DFT-HSE06 run on rhombohedral HgCrO2 (R-3m, No. 166), ↑↓↑↓ spin order finished: magnetization M = 0.0 Bohr magnetons per atom
DFT-r2SCAN run on monoclinic Zn3Pd8 (C2/m, No. 12) finished: calculated density = 10.84 g cm⁻³, avg. NN distance r_NN = 2.680 Å, lattice parameter along the a axis = 8.654 Å, b = 3.816 Å, unit-cell edge length c = 10.11 Å, β (conventional cell) = 106.0 deg
DFT-HSE06 run on Ag3AuZn (C2/c) finished: volume per atom = 17 A^3/atom
DFT (LDA) run on tetragonal CuPtCo2 (P4mm, No. 99), lattice parameters set to Co2NiCu values (remark: doubtful) finished: spin-orbit-induced magnetic anisotropy energy (positive for an easy axis) = 0.036 meV atom⁻¹, uniaxial magnetocrystalline anisotropy constant K_u (positive for easy axis) = 0.572 MJ/m³
PET-OMAD-S (machine-learned potential) run on monoclinic In3AlAg6 (Cm, No. 8) finished: bulk modulus B = 83 GPa
TPSS run on Cs2NaInF6 (Fm-3m) finished: volume per atom = 18 A^3/atom; vs measured: volume = 17.65 Å³/atom (diffraction)
TPSSh run on trigonal AlGa3Se3S (P3m1, No. 156) finished: absorption edge at α = 10 μm⁻¹ = 3.487 eV, optical reflectance for 589 nm light = 22.41 %, n(589 nm) = 2.798, Im(ñ) at 589 nm = 0.008, n(193 nm) = 2.251, Im(ñ) at 193 nm = 2.399
LAK run on rhombohedral BiCaBaBr (R-3m, No. 166) finished: effective mass of electrons = 0.22 m_0
rVV10 run on triclinic C7H9NO2S (P1, No. 1), at 1 gigapascals (remark: doubtful: the cell isn't fully relaxed) finished: theoretical E_gap = 3.8 eV
r²SCAN+D3(BJ) run on TaO2 (R-3m) finished: formation enthalpy = -2.5 eV/atom
HSE06+D3(BJ) run on TiZr2S5Se (Cm), -2.25% biaxial strain in the (001) plane finished: theoretical E_g (direct) = 1.259 eV, median optical transition energy E_med = 4.034 eV
DFT-r2SCAN run on orthorhombic Pt2NbW (Cmmm, No. 65) finished: bulk modulus B = 284 GPa